BeF2 [Cmc21] | r2SCAN+rVV10 | bulk modulus: 31 GPa [experimental value: BeF2 (amorphous): bulk modulus = 19 GPa (adiabatic)]
Al2Ge2O7 [P2/m] | DFT-r2SCAN | bulk modulus: 214 GPa
BaSe2 [C2/c] | r2SCAN+rVV10 | bulk modulus: 35 GPa
Y2Ca3Te3Se2 [R3m] | r2SCAN+rVV10 | bulk modulus: 56 GPa
wurtzite MgTe [P63mc] | DFT-r2SCAN | bulk modulus: 37 GPa
rock-salt InSe [Fm-3m] | DFT-r2SCAN | bulk modulus: 58 GPa [experimental value: bulk modulus = 51.2 GPa (rock-salt, high-pressure phase, extrapolated to zero pressure, powder XRD)]
Sc2Sr3Si3O12 [Ia-3d] | DFT-r2SCAN | bulk modulus: 140 GPa
LiSi2BN4 [Pmn21] | DFT-r2SCAN | bulk modulus: 239 GPa
Be2Pt2Ca [I4/mmm] | DFT-r2SCAN | bulk modulus: 92 GPa
CaZnO2 [R-3m] | DFT-r2SCAN | bulk modulus: 147 GPa
Tc3MoTa3 [Cmmm] | DFT-r2SCAN | bulk modulus: 272 GPa
HfTe3 [P21/m] | r2SCAN+rVV10 | bulk modulus: 36 GPa [experimental value: bulk modulus = 45.3 GPa (295 K, high-pressure synchrotron powder diffraction)]
Sc2S3 [Immm] | DFT-r2SCAN | bulk modulus: 64 GPa
ordered Hf0.5Ti0.5Ru [Fm-3m] | DFT-r2SCAN | bulk modulus: 217 GPa
Y2Cu3Zn14 [R-3m] | DFT-r2SCAN | bulk modulus: 103 GPa
Ag3Ge2Si3P6 [I-43m] | DFT-r2SCAN | bulk modulus: 80 GPa
Au6Pd5Sb [P4/mmm] | DFT-r2SCAN | bulk modulus: 162 GPa
KSrBiTeO6 [P21] | DFT-r2SCAN | bulk modulus: 108 GPa
AgMg2InS4 [Cmmm] | r2SCAN+rVV10 | bulk modulus: 83 GPa
Ga2Be5N2S5 [R3m] | DFT-r2SCAN | bulk modulus: 119 GPa
La2Ni2In [P4/mbm] | DFT-r2SCAN | bulk modulus: 67 GPa
RbAg2I3 [Pmn21] | r2SCAN+rVV10 | bulk modulus: 17 GPa
Ni2Al2Ge2O9 [P-3c1] | r2SCAN+U | bulk modulus: 238 GPa
La2SO10Se2 [C2/c] | DFT-r2SCAN | bulk modulus: 61 GPa